| compound | symmetry | case | functional | remark | result | experiment |
|---|---|---|---|---|---|---|
| alpha-PbO2-type GeO₂ | - | +3% shear strain between [010] and [100] | HSE | - | calculated Eg (direct) 4.011 eV | unstrained GeO2 (rutile, P42/mnm): band gap 4.68 eV (10 K, optical absorption) |
| AlGaN₄Y₂ | I4̄, #82 | - | PBE0 | - | calculated Eg (direct) 4.725 eV | - |
| Cd₂P₃SbSi₂ | C2, #5 | on the lattice of Cd2Si2P3As | HISS | - | calculated Eg (direct) 1.573 eV | - |
| rhombohedral BaTiO3 | R3m | +1.6% biaxial strain in the (11-20) plane | HISS | - | calculated Eg (direct) 5.254 eV | unstrained BaTiO3 (tetragonal, P4mm): smallest direct gap 3.13 eV (single crystal, 298 K, from k^2 extrapolation, optical absorption edge) |
| AsGaNa | C2/m, #12 | at 6 GPa | HSE12 | - | calculated Eg (direct) 1.672 eV | - |
| AlIrTiZn | F4̄3m, #216 | -1% uniaxial strain along [111] | r²SCAN | - | calculated Eg (direct) 1.078 eV | - |
| MgLuAlO4 | Imma | - | DD-r2SCANH | - | calculated Eg (direct) 6.628 eV | - |
| beta-Al2TiO5 | Cmcm | -2% uniaxial strain along [001] | r²SCAN | - | calculated Eg (direct) 3.657 eV | - |
| Al₂BiLaO₆ | Imm2, #44 | +3% uniaxial strain along [100], other dimensions held | HSE | - | calculated Eg (direct) 5.095 eV; energy difference ΔE with respect to the unstrained lattice 10.06 meV atom⁻¹; uniaxial tensile stress (negative in compression) 9.524 GPa | - |
| Ca₂CdTe₆Zn₃ | P3m1, #156 | - | r2SCAN+D4 | - | calculated Eg (direct) 1.611 eV | - |
| Bi₂F₈Hg | C2/m, #12 | - | B1WC | - | calculated Eg (direct) 4.807 eV | - |
| Se₂Te | C2/m, #12 | - | rVV10 | doubtful: the gap is so narrow that the bands may be crossed or inverted | calculated Eg (direct) 0.343 eV | - |
| alpha-CO | P213 | at 0.5 GPa | rVV10 | - | calculated Eg (direct) 5.574 eV | - |
| ordered Cd₀.₈Mg₀.₂Se | I4̄m2, #119 | on the lattice of Cd4MgS5 | DD-RSH-CAM | - | calculated Eg (direct) 2.665 eV | - |
| GeSiO4 | Cmmm | - | mBJ | - | calculated Eg (direct) 4.965 eV | - |
| wurtzite CdS | P6₃mc, #186 | +1% uniaxial strain along [0001] | LDA | - | calculated Eg (direct) 0.892 eV | unstrained CdS (greenockite, P63mc): band gap 2.4 eV |